Calculated properties

Within DFT (LDA), Zr2PtS6 (P-31m) is found to have an onset of strong absorption (10 per μm) of 1.438 eV, a reflectance at 589 nm of 38.15 %, a refractive index at 589 nm of 3.198, an extinction coefficient at 589 nm of 1.748, a refractive index at 193 nm of 1.873 and an extinction coefficient at 193 nm of 1.534.
Au5Sn (R32) was studied in r2SCAN+rVV10 (remark: doubtful: the k-mesh, or the interpolation on it, may be too coarse), where its density of states within about 0.2 eV of the Fermi level equals 0.266 states/eV per atom.
HgN3 (P21/c) (at 2 GPa) was studied in r2SCAN+D3(BJ), where its mean electron mass equals 1.27 m_e.
AgBrCl3Ga (P1, #1) was studied in DFT (r2SCAN), where its elastic Debye temperature equals 97.72 K.
CuF8Sr2 (C2/m, #12) was studied in SevenNet-0 (machine-learned potential), where its shear modulus (Hill average) equals 11.64 GPa, its Young's modulus (Hill average) equals 32.48 GPa, its Poisson's ratio (Hill average) equals 0.395, its longitudinal speed of sound in a polycrystal equals 4.195 km/s, its transverse speed of sound in a polycrystal equals 1.749 km/s and its elastic Debye temperature equals 236.2 K.
Ga3In5Te8 (P3m1, #156) (on the lattice of In5Ga3Se8) was studied in DFT (PBEsol), where its theoretical band gap equals 0.00 eV.
Within hybrid DFT (HSE06), CaIrO3 (P6322, #182) (at 6 GPa) is found to have a volume of 12.9 Å³/atom. In experiments on CaIrO3 (Cmcm) at ambient pressure, the volume is 11.31 Å³/atom (205 K, diffraction).
ZrAl3-type InPd3 (I4/mmm, #139) (+0.5% biaxial strain in the (001) plane) was studied in DFT (r2SCAN), where its energy relative to the unstrained cell equals 0.281 meV/atom and its mean in-plane stress, positive in tension equals 0.553 GPa.
Co5Fe2Zn (I4/mmm, #139) was studied in MACE-MPA-0 (machine-learned potential) (remark: without LO-TO splitting), where its top optical phonon equals 253 cm-1.
CuNb8Ni3Pt12 (R-3m, #166) was studied in hybrid DFT (HSE06), where its density of states within about 0.4 eV of the Fermi level equals 0.656 states/eV per atom.
Within DFT (PBEsol), ScHfP2 (R-3m) is found to have a lattice constant a of 3.676 Å, a lattice constant c of 18.12 Å, a density of 6.704 g/cm³ and a mean distance to the nearest neighbour of 2.602 Å.
Hg4ZnSeTe4 (Cm) was studied in Stillinger-Weber (force field), where its shear modulus (Hill average) equals 16.21 GPa, its Young's modulus (Hill average) equals 43.56 GPa, its Poisson's ratio (Hill average) equals 0.343, its longitudinal speed of sound in a polycrystal equals 2.968 km/s, its transverse speed of sound in a polycrystal equals 1.450 km/s and its elastic Debye temperature equals 153.7 K.
Within vdW-DF-cx, Ni6SiTa (P4/mmm, #123) is found to have a density of states within about 0.2 eV of the Fermi level of 0.515 states/eV per atom.
BeMgSe4Zn2 (Ama2, #40) was studied in hybrid DFT (HSE06), where its theoretical band gap equals 3.01 eV.
MoS6TiW (P3m1, #156) was studied in MS0 (remark: doubtful: it includes the strain energy of another functional's geometry), where its energy of formation equals -0.93 eV/atom.
Pt3W (Pm-3n, #223) was studied in EAM (force field), where its volume equals 16.3 Å³/atom.
Within DFT (r2SCAN), CrCo2Ge (P4/mmm) (at 2 GPa) is found to have a density of states within about 0.2 eV of the Fermi level of 0.397 states/eV per atom, a mean Fermi velocity of 3.068 10⁵ m/s, a spin polarisation near the Fermi level of 90.13 % and a largest spin moment on one atom of 2.158 μB.
CaO6SeZr (P312, #149) was studied in PET-OMAD-S+D3(BJ) (machine-learned potential), where its volume equals 12.5 Å³/atom.
Within GW (G₀W₀@r2SCAN), tetragonal BaO4W (-2.4% uniaxial strain along [001]) is found to have a theoretical smallest direct gap of 7.241 eV.
Within DFT (r2SCAN), CsF6LiZr (P-31c, #163) is found to have a volume of 18.5 Å³/atom.
AgBi2ClS3 (P21/m, #11) (-2% biaxial strain in the (001) plane) was studied in PET-OMAD-S (machine-learned potential), where its energy relative to the unstrained cell equals 3.870 meV/atom and its mean in-plane stress, positive in tension equals -1.442 GPa.
Sr3LaRuZnO8 (Amm2) (-1.6% biaxial strain in the (100) plane) was studied in DFT (PBEsol), where its net moment equals 0.21 μB/atom.
CdHg4Se2Te3 (I-4m2, #119) was studied in SevenNet-l3i5 (machine-learned potential), where its shear modulus (Hill average) equals 11.90 GPa, its Young's modulus (Hill average) equals 32.28 GPa, its elastic constant C11 equals 59.07 GPa, its elastic constant C12 equals 21.74 GPa, its elastic constant C13 equals 32.62 GPa and its elastic constant C33 equals 44.65 GPa.
Within Stillinger-Weber (force field), Cd5S4Te2Zn (P3m1, #156) is found to have an elastic constant C44 of 27.47 GPa, a Poisson's ratio (Hill average) of 0.292, a longitudinal speed of sound in a polycrystal of 4.388 km/s, a transverse speed of sound in a polycrystal of 2.377 km/s and an elastic Debye temperature of 264.8 K.